First-principles data

| crystal | space group | functional | volume [Å³ per atom] | measured |
|---|---|---|---|---|
| KGdMo2O8 | P-1 | r2SCAN | 14.4 | KGdMo2O8 (Pbcn): volume = 15.51 Å³/atom (293 K, diffraction) |